DFT results

| formula | space group | case | expt. | theory | remark | result |
|---|---|---|---|---|---|---|
| Mn<sub>2</sub>Ga<sub>2</sub>Se<sub>5</sub> | - | substitutional silicon on the gallium site (Si<sub>Ga</sub>) in a sheet, 25% Si-doped | - | r²SCAN | not the ground state | density of states within about 0.4 eV of the Fermi level 0.144 states/eV per atom; spin polarisation near the Fermi level -22.53 %; net spin moment of the cell 19.77 μB; largest spin moment on one atom 4.543 μB |
| ordered Sr<sub>0.5</sub>Ca<sub>1.5</sub>PtCuAl<sub>4</sub> | Cm | - | - | r²SCAN | - | density of states within about 0.4 eV of the Fermi level 0.378 states/eV per atom; energy of mixing from Sr2PtCuAl4 and Ca2PtCuAl4 in the Amm2 structure 7.320 meV/atom |
| TiNb2Si2 | P4/mbm | (101) surface, 9.2 Å film | - | r²SCAN | - | mean distance to the nearest neighbour 2.506 Å; distance between the film's outermost nuclei 8.550 Å; shortest distance between two atoms 2.377 Å |
| ordered Hf<sub>0.5</sub>Zr<sub>0.5</sub>STe | C2/m | - | - | rVV10 | without LO-TO splitting | highest zone-center phonon frequency 288 cm⁻¹ |
| ZnAg | Fd-3m | - | ZnAg (Pm-3m): formation enthalpy -13 kJ/mol, or -0.068 eV/atom | SevenNet-0 (machine-learned potential) | - | formation energy -0.05 eV per atom |
| KCaBrI<sub>2</sub> | P2<sub>1</sub>/m | (010) face, 4.6-Å-thick slab | - | GGA-PBEsol | - | surface energy 0.15 J/m² |
| IrInO<sub>4</sub> | P2<sub>1</sub>/c | substitutional nitrogen on the oxygen site (N<sub>O</sub>) (next to 2 In and 1 Ir), substituted fraction x = 1/16 | - | HSE | - | density of states within about 0.4 eV of the Fermi level 0.195 states/eV per atom |
| Ga<sub>4</sub>N<sub>3</sub>P | R3m | neutral phosphorus-site vacancy (V<sub>P</sub>), 32-site supercell, all Δμ = 0 relative to the elemental phases | - | r²SCAN+SOC | - | formation energy 0.76 eV |
| HfSnO<sub>4</sub> | P2/c | (001) face, 10.5-Å-thick slab | - | r²SCAN | - | surface energy 1.70 J/m² |
| chalcopyrite-type ZnSiP<sub>2</sub> | - | - | Debye temperature 445.2 K (calorimetric, extrapolated to 0 K) | GGA-PBEsol | - | elastic constant C44 71.68 GPa; Poisson's ratio (Hill average) 0.251; longitudinal speed of sound in a polycrystal 6.948 km/s; transverse speed of sound in a polycrystal 4.007 km/s; elastic Debye temperature 499.0 K |
| ordered In<sub>0.25</sub>Al<sub>0.75</sub>P<sub>0.5</sub>As<sub>0.5</sub> | Cm | - | - | HSE | - | computed band gap 2.15 eV |
| wurtz-stannite Ag<sub>2</sub>CdSiS<sub>4</sub> | - | substitutional arsenic on the sulfur site (As<sub>S</sub>) (site 1 of 3), substituted fraction x = 1/16 | - | TM | - | net spin moment of the cell 0.999 μB; largest spin moment on one atom 0.258 μB |
| Ca3Mg4Y2 | P-3m1 | (11-20) surface, 11.0 Å film | - | GGA-PBEsol | - | surface energy 0.77 J/m² |
| CdSn6ZnO8 | Pm | neutral O vacancy (site 6 of 8), 32-atom cell, from the pure elements | - | SevenNet-0 (machine-learned potential) | doubtful: it includes the strain energy of another functional's geometry | formation energy 2.56 eV |
| K<sub>2</sub>TlAsCl<sub>6</sub> | R3 | substitutional strontium on the potassium site (Sr<sub>K</sub>) (site 1 of 2), substituted fraction x = 1/6 | - | r²SCAN | - | substitution energy -0.73 eV |
| FrNa<sub>2</sub>P | Pmmn | - | - | GGA-PBEsol | - | lowest optical phonon at the zone centre (negative if imaginary) 33.67 cm⁻¹ |